Computed values

PET-OMAD-S+D3(BJ) (machine-learned potential) predicts that AlGaS₃ (Cmc2₁, no. 36) ((010) plane strained biaxially by -0.75%) has a volume per atom of 18.3 Å^3/atom.
MACE-MPA-0 (machine-learned potential) predicts that CoIr₂W (I4/mmm, no. 139) (remark: without LO-TO splitting) has a maximum zone-center phonon frequency (no LO-TO splitting) of 189 cm^-1.
BEEF-vdW predicts that PtCo₂CrN (P4/mmm, no. 123) has a DOS within ~0.2 eV of EF of 1.087 states/eV per atom, a spin polarization P close to the Fermi level of 5.80 % and a largest atomic spin magnetic moment of 2.094 μB.
PET-OMat-S (machine-learned potential) predicts that Mo3Fe (Pm-3n) has a formation enthalpy of 0.08 eV atom⁻¹.
r2SCAN+rVV10 gives carbon diselenide (CSe₂) (P6₃/mmc, no. 194) a density ρ of 5.694 g/cm^3, a mean NN distance of 2.302 angstrom, a lattice parameter a of 3.008 angstrom, a lattice parameter c of 12.65 angstrom and a smallest separation between any carbon atom and another atom of 2.302 angstrom.
PET-OMat-S (machine-learned potential) predicts that CrHf₄N₅ (R3̄m, no. 166) has a Voigt–Reuss–Hill shear modulus of 139.3 GPa, an isotropic Young's modulus in the Voigt–Reuss–Hill (VRH) scheme of 352.1 GPa, an elastic stiffness c11 of 441.4 GPa, an elastic stiffness c12 of 152.3 GPa, an elastic stiffness c13 of 171.8 GPa and an elastic stiffness c33 of 363.6 GPa.
LDA gives AlTaTi₂ (P4/mmm, no. 123) a formation enthalpy of -0.23 eV atom⁻¹.
LDA predicts that Po (P3221) has a calculated band gap Eg of 0.00 eV. Experimentally, Po (Pm-3m) has a band gap of 0 eV (metallic, no gap).
HSE predicts that CoCu3Sn4 (P-3m1) has a K0 of 93 GPa.
r²SCAN predicts that CaSiSeO₆ (P312, no. 149) (remark: doubtful) has a hole eff. mass (directional harmonic avg.) of 4.802 m₀.
GGA-PBEsol gives R-niobia (C2/m, no. 12) ((010) plane strained biaxially by +1%) a hole eff. mass (directional harmonic avg.) of 1.960 m₀, a total energy per atom referenced to zero strain of 2.083 meV/atom and a ⟨σ∥⟩ (tension positive) of 2.642 GPa.
GGA-PBEsol gives Zn₃MgS₂Se₂ (R3m, no. 160) a volume per atom of 21.6 Å^3/atom.
GGA-PBEsol gives Mg₄SSe₂Te (I4̄2m, no. 121) a lattice parameter a of 6.003 angstrom, a lattice parameter c of 11.89 angstrom, a density ρ of 3.216 g/cm^3 and a mean NN distance of 2.527 angstrom.
r²SCAN gives ZnWO₂ (R3̄m, no. 166) a volume per atom of 12.0 Å^3/atom.
GGA-PBEsol predicts that Rb₂KCs₃O₆ (Imm2, no. 44) has a hole eff. mass (directional harmonic avg.) of 1.909 m₀.
GGA-PBEsol predicts that calcium pyroarsenate (Ca₂As₂O₇) (P1̄, no. 2) has a median optical transition energy of 9.331 eV.
MACE-MPA-0 (machine-learned potential) predicts that Cd2MnPN4 (Fmm2) has a formation enthalpy of -0.05 eV atom⁻¹.
r²SCAN predicts that 4H-elemental silver (uniaxial strain ε = -2% along [112̄0]) has a volume per atom of 17.2 Å^3/atom. When unstrained Ag (P63/mmc) is measured, the volume is 18.04 Å³/atom (diffraction).
GGA-PBEsol predicts that Ba₃SiO (Imma, no. 74) has a K0 of 43 GPa.
GGA-PBEsol gives Cd₂SeTe (P3m1, no. 156) a K0 of 45 GPa.
r²SCAN predicts that Y4In2O (P21/m) (-1% biaxial strain in the (001) plane) has a lattice parameter a of 6.299 angstrom, a b of 6.789 angstrom, a lattice parameter c of 9.076 angstrom, a density ρ of 5.460 g/cm^3, a mean NN distance of 2.471 angstrom and a min. Y–1NN distance of 2.204 angstrom.
HSE gives CdBeSeTe (P4̄m2, no. 115) a calculated band gap Eg of 2.10 eV.
LDA predicts that AlGaPAs (Pmm2, no. 25) ((001) in-plane biaxial strain of -3%, no out-of-plane cell relaxation) has a calculated minimum vertical band gap of 1.361 eV.
rMS-RPBEl gives SrMnNiAs2 (I-4m2) a net magnetic moment μ of 0.61 μ_B/atom.